Calculated properties

As measured, Li2CO3 (C2/c) has a formation enthalpy of -1200 kJ/mol (thermochemical compilation). With r2SCAN+rVV10, we obtain for Li2CO3 (space group Cm) a formation energy of -2.03 eV atom⁻¹. With r²SCAN, we obtain for monoclinic Fe5B2 (space group C2/c) a formation energy of -0.15 eV atom⁻¹.